Simulation summary

Bi1 Li6 O8 Ta1 in Fmm2 was studied in DFT (r2SCAN), where its computed bandgap equals 2.6 eV.
Within PBEsol+SOC, Hf3 Ni4 V1 in P4/mmm is found to have a computed bandgap of 0.0 eV.
Within hybrid DFT (HSE06), F14 In2 Sb1 Sc3 in Imm2 is found to have a computed bandgap of 5.0 eV.
Pd6 Sb1 Te2 in I4mm (external pressure of 5 GPa) was studied in hybrid DFT (HSE06), where its computed bandgap equals 0.0 eV.
Hg2Mg3S4Se in I-4m2 was studied in TASK, where its computed bandgap equals 2.5 eV.
Within HSEsol, C8 Si5 W3 in P3m1 is found to have a computed bandgap of 0.0 eV.
H1 Rh1 S2 in Pmn2₁ (-0.8% equibiaxial strain in (010)) was studied in HSE06+D3, where its computed bandgap equals 1.5 eV.
Within hybrid DFT (HSE06), InYSe2 in C2/c (on the lattice of InBiSe2) is found to have a computed bandgap of 0.0 eV.
Within B3PW91, Al1 As2 In3 Sb2 in P4̄m2 (uniaxial strain ∥ [100]: +2.4%) is found to have a computed bandgap of 0.7 eV.
Ge1 Sc4 Te3 in Pm3̄m was studied in hybrid DFT (HSE06), where its computed bandgap equals 0.0 eV.
Within TPSS, Ag1 Ir1 Ni4 in P3m1 is found to have a computed bandgap of 0.0 eV.
As1 Ca1 Ga2 O7 P1 in R3 was studied in sX-LDA, where its computed bandgap equals 4.5 eV.
Within r2SCAN+rVV10, Zr2TiTaS8 in P-3m1 is found to have a computed bandgap of 0.0 eV.
Within DD-r2SCANH, InS (indium(II) sulfide) in Pnnm ([010], [001] shear strain component = +1.5%) is found to have a computed bandgap of 2.3 eV. Measurements on unstrained InS (Pnnm) find a band gap of 1.9 eV (single crystal, 300 K, optical measurements).
BaCaRh4In2 in P2/m was studied in DFT (LDA), where its computed bandgap equals 0.0 eV.
Li4 Mg1 P2 in Cmmm was studied in DFT (LDA), where its computed bandgap equals 0.0 eV.
Within GW (G0W0@r2SCAN), O9 Pb2 Sn1 Zr3 in Cmmm is found to have a computed bandgap of 2.8 eV.
Ag2 Eu1 Si2 in I4/mmm (+1.6% equibiaxial strain in (110)) was studied in MS-PBEl, where its computed bandgap equals 0.0 eV.
Al4 As1 In1 P1 Sb3 in Cm was studied in hybrid DFT (HSE06), where its computed bandgap equals 1.4 eV.
Pd3Au in Cmmm was studied in DFT (PBEsol), where its computed bandgap equals 0.0 eV.
K2NaYCl6 in R-3 was studied in DFT (r2SCAN), where its computed bandgap equals 5.9 eV.
Cl6 Ga1 Y1 in R3̄ was studied in DFT (PBEsol), where its computed bandgap equals 2.8 eV.
Pt2 Si3 in P6₃/mmc (external pressure of 12 GPa) was studied in DFT (r2SCAN), where its computed bandgap equals 0.0 eV.
C₁₁H₁₂FIN₄O₃ in P1 was studied in revM11, where its computed bandgap equals 9.3 eV.